DFT results

Ir-Al-In-Sn compound Ir$_{4}$Al$_{2}$InSn$_{3}$ (Pm, no. 6) | r²SCAN+rVV10 | volume 18.0 Å³ per atom
C1 Ge8 Sn1 (R3m, no. 160) | DFT-PBEsol | volume 21.7 Å³ per atom
La-Co-Rh-Pt compound La$_{2}$Co$_{3}$RhPt$_{6}$ (C2/m, no. 12) | DFT-PBEsol (remark: not the ground state) | volume 16.9 Å³ per atom
Br4 Pb6 Se3 Te1 (P1, no. 1) | PET-MAD-S 1.6 (machine-learned potential) | volume 36.4 Å³ per atom
elemental ruthenium (R$\bar{3}$m, no. 166) | PET-MAD-S 1.6 (machine-learned potential) | volume 13.5 Å³ per atom [experiment: Ru (P63/mmc): volume = 13.57 Å³/atom (diffraction)]
zirconium titanium vanadium nitride ZrTiVN$_{4}$ (Cmc2$_{1}$, no. 36) | PET-OMat-S (machine-learned potential) | volume 10.2 Å³ per atom
nickel aluminum germanide NiAlGe (F$\bar{4}$3m, no. 216) | DFT-PBEsol | volume 14.5 Å³ per atom
PtCuBi2 (P-3m1) | DFT-r2SCAN | volume 22.3 Å³ per atom
Nb-Mo compound NbMo$_{5}$ (C2/m, no. 12) | r²SCAN+SOC | volume 16.0 Å³ per atom
Cs2AsP2 (C2/m) | PET-OMat-S (machine-learned potential) | volume 39.4 Å³ per atom
silver tin chromium selenide AgSnCrSe$_{3}$ (Cmcm, no. 63) | PET-OMat-S (machine-learned potential) | volume 24.3 Å³ per atom
InSbTe3 (Cm) | DFT (LDA) | volume 30.7 Å³ per atom
Ca-Mg-Cu compound CaMg$_{2}$Cu$_{2}$ (Cmc2$_{1}$, no. 36) | DFT-r2SCAN | volume 20.6 Å³ per atom
sodium tetrathioarsenate (Pmn2$_{1}$, no. 31) | DFT-r2SCAN | volume 26.9 Å³ per atom
Cd8 S1 Se4 Te3 (P3m1, no. 156) | PET-OMAD-S+D3(BJ) (machine-learned potential) | volume 28.8 Å³ per atom
PbCd2Sn2Te5 (Cm) | DFT-PBEsol | volume 29.8 Å³ per atom
copper silver chloride CuAgCl$_{8}$ (C2, no. 5) | vdW-DF-cx | volume 28.2 Å³ per atom
Pb4 Se2 Sn1 Te3 (Imm2, no. 44) | DFT-r2SCAN | volume 32.3 Å³ per atom
ZrTiNi2Ge2 (P-4m2) | PBE0 | volume 15.7 Å³ per atom
radium iodide RaI$_{4}$ (P$\bar{1}$, no. 2) | DFT-PBEsol | volume 42.5 Å³ per atom
cesium magnesium cadmium arsenide Cs$_{2}$MgCdAs$_{2}$ (P$\bar{4}$m2, no. 115) | TPSS | volume 32.4 Å³ per atom
Pd2Ga2Al (P-3m1) | DFT-r2SCAN | volume 16.0 Å³ per atom
Zr2VN2 (C2/m) | DFT-PBEsol | volume 12.7 Å³ per atom
As1 Ga1 In1 Sb1 (P3m1, no. 156) | LAK | volume 30.4 Å³ per atom